Simulation summary

With LDA, we obtain for a neutral Nb-on-Pt antisite (5-fold site) in NbPt2Si3 (space group Pmc21) (24-atom cell, from the pure elements) a formation enthalpy of 2.39 eV. Calculations on Al substituting for Si (site 1 of 4) in SnSi2C3 (space group Cm) (1 in 8) with MACE-MPA-0 (machine-learned potential) yield a substitutional energy of 0.06 eV. Calculations on tetragonal CdZn2S3(100) (space group I-4m2, no. 119) (5.9 Å film) with HSE06@PBE yield an IP of 6.62 eV. As measured, bulk Sb2Se3 (orthorhombic, Pnma) has a band gap of 1.2 eV. Calculations on a sheet of orthorhombic Sb2Se3 (space group Pnma, no. 62) (2 layers) with HSE06@PBE yield a calculated E_gap of 1.20 eV. With optB88-vdW, we obtain for trigonal La2NbCrGe6 (space group P-3m1, no. 164) a calculated E_gap of 0.00 eV. Calculations on cubic RbTlCl3 (space group Fm-3m, no. 225) with HSE06@PBE yield a calculated E_gap of 1.52 eV. In the lab, Si (Fd-3m) shows a volume of 20.02 Å³/atom (300 K, diffraction). With SevenNet-l3i5 (machine-learned potential), we obtain for diamond cubic Si (space group Fd-3m, no. 227) a mean atomic volume of 20.4 Å3/atom. Calculations on the (001) face of high-temperature clinoenstatite (MgSiO3) (space group C2/c, no. 15) (7.4 Å film) with PBE yield an IP of 5.85 eV. Calculations on Sr2SnTiO6 (space group Fm-3m) with HSEsol yield a calculated E_gap of 4.62 eV. With PBE+D3(BJ), we obtain for a neutral N vacancy (site 3 of 8) in SiGe5N8 (space group Pm) (28-atom cell) (remark: doubtful) a total spin moment per cell of 0.118 μ_B and a largest local magnetic moment (spin contribution) of 0.028 μ_B. With PBEsol, we obtain for P substituting for Te in K3SbTe4 (space group I-43m) (1 in 16) a substitutional energy of 1.90 eV. With PBEsol, we obtain for tetragonal SrCa2F6(100) (space group I4/mmm, no. 139) (7.8 Å film) a surface energy of 0.59 J m⁻². Calculations on a sheet of monoclinic TaWS2Se2 (space group Cm, no. 8) (1 layer) with LDA yield a density of states N(E) averaged over approximately EF ± 0.2 eV of 0.597 states/eV per atom. Calculations on tetragonal Ba2HfZrO6 (space group P4/mmm, no. 123) with r2SCAN yield a mean atomic volume of 14.7 Å3/atom. Calculations on monoclinic Mg3Zn2HgO6(100) (space group C2, no. 5) (4.9 Å film) with PBEsol yield a mean nearest-neighbor separation of 1.908 Å, an extent of the slab's atomic coordinates along the surface normal of 3.724 Å and a separation of the closest pair of atoms of 1.840 Å. With r2SCAN, we obtain for orthorhombic TaWN2(100) (space group Imm2, no. 44) (5.8 Å film) a workfunction of 4.62 eV.